{"formula": "Si2Sb2TeSe5", "sg": "P1, no. 1", "case": "at 2 GPa", "xc": "GLLB-SC", "calculated minimum direct band gap [eV]": 0.928}
{"formula": "MoAlB4", "sg": "P6/mmm, no. 191", "case": "-2.4% uniaxial strain along [1-100]", "xc": "PBEsol", "lowest zone-center optical phonon frequency (negative if imaginary) [cm⁻¹]": 132.7}
{"formula": "CsMgH2F", "sg": "P4/mmm", "xc": "PET-MAD-S 1.6+D3(BJ) (machine-learned potential)", "lowest zone-center optical phonon frequency (negative if imaginary) [cm⁻¹]": 166.2}
{"formula": "TaVIr2O8", "sg": "Immm, no. 71", "case": "+1% biaxial strain in the (001) plane", "xc": "N12", "cell volume per atom [Å³ per atom]": 11}
{"formula": "HfV3P2", "sg": "I4mm, no. 107", "case": "+1.5% biaxial strain in the (110) plane", "xc": "HSE06", "density of states within about 0.2 eV of the Fermi energy [states/eV per atom]": 0.489, "energy difference ΔE with respect to the unstrained lattice [meV atom⁻¹]": 9.249, "mean in-plane stress σ∥ (positive = tensile) [GPa]": 6.937}
{"formula": "In4AlPSb4", "sg": "R3m, no. 160", "xc": "r2SCAN", "cell volume per atom [Å³ per atom]": 32}
{"formula": "CdZnS2", "sg": "P-4m2, no. 115", "case": "-0.8% uniaxial strain along [001]", "xc": "DSH", "calculated minimum direct band gap [eV]": 2.989}
{"formula": "Li6S2Se", "sg": "I4/mmm, no. 139", "xc": "HSE06", "calculated minimum direct band gap [eV]": 4.359}
{"formula": "TaWAl", "sg": "Fmm2, no. 42", "xc": "MACE-MPA-0 (machine-learned potential)", "formation energy per atom [eV per atom]": -0.1}
{"formula": "PtGa", "sg": "P63/mmc", "xc": "LDA", "density of states within about 0.2 eV of the Fermi energy [states/eV per atom]": 0.234}
{"formula": "CsRbLi4Sb2", "sg": "Pmm2, no. 25", "xc": "PBEsol", "remark": "doubtful", "average ε∞": 6.706, "n_avg (long-wavelength limit, mean over directions)": 2.590}
{"formula": "Sr2PbO4-type cadmium orthostannate", "xc": "MACE-MPA-0 (machine-learned potential)", "remark": "without LO-TO splitting", "highest-frequency Γ mode without LO–TO splitting [cm⁻¹]": 573}
{"formula": "Ti3Nb3Al2C4", "sg": "P3m1", "xc": "r2SCAN", "density of states within about 0.4 eV of the Fermi energy [states/eV per atom]": 0.313}
{"formula": "AgAuGa2Se4", "sg": "I-4, no. 82", "xc": "r2SCAN", "remark": "doubtful: the gap is so narrow that the bands may be inverted", "electron effective mass [m0]": 0.04}
{"formula": "Ba2Ca2As2O", "sg": "I4/mmm, no. 139", "xc": "WC", "electron effective mass [m0]": 0.16}
{"formula": "lanthanum fluoride selenide (LaSeF)", "sg": "P6_3mc, no. 186", "xc": "PBEsol", "electron effective mass [m0]": 1.57}
{"formula": "ScGa2N3", "sg": "Imm2, no. 44", "case": "on the lattice of ScIn2N3", "xc": "mTASK", "calculated energy gap [eV]": 2.5}
{"formula": "beta-cristobalite-type germania", "sg": "I-42d, no. 122", "case": "+2% biaxial strain in the (001) plane", "xc": "PBEsol", "energy difference ΔE with respect to the unstrained lattice [meV atom⁻¹]": 0.995, "mean in-plane stress σ∥ (positive = tensile) [GPa]": 0.645}
{"formula": "HfTiAl2", "sg": "P4/mmm, no. 123", "xc": "PBEsol", "formation energy per atom [eV per atom]": -0.4}
{"formula": "AgSn2", "sg": "Fm-3m, no. 225", "case": "+0.8% biaxial strain in the (111) plane", "xc": "r2SCAN", "remark": "doubtful", "density of states within about 0.2 eV of the Fermi energy [states/eV per atom]": 0.483, "mean carrier speed at the Fermi energy [10⁵ m/s]": 10.78}
{"formula": "Ga6PAs5", "sg": "P3m1", "xc": "PBEsol", "orientationally averaged effective hole mass (harmonic average) [m0]": 0.109, "polycrystalline shear modulus in the Voigt-Reuss-Hill approximation [GPa]": 44.27, "Hill-averaged Young's modulus [GPa]": 110.1, "elastic constant C11 [GPa]": 136.8, "elastic constant C12 [GPa]": 46.37}
{"formula": "TiPtIn", "sg": "P6_3/mmc, no. 194", "xc": "PBEsol", "formation energy per atom [eV per atom]": -0.6}
{"formula": "HgTl2PbCl4", "sg": "C2/m, no. 12", "case": "-2% biaxial strain in the (100) plane", "xc": "HSE06", "calculated energy gap [eV]": 2.4}
{"formula": "lonsdaleite silicon", "xc": "r2SCAN", "remark": "without LO-TO splitting", "highest-frequency Γ mode without LO–TO splitting [cm⁻¹]": 514, "experiment": "highest zone-centre phonon 516 cm⁻¹ (4-layer polytype, powder, Raman at room temperature)"}